Computed values

orthorhombic silicon diselenide by r2SCAN+D3(BJ) (remark: doubtful: two programs disagree under rev-vdW-DF2) => lattice constant b 9.673 Å [experiment: b = 9.68 Å (quoted from Pearson's Handbook, on the paper's own axes)]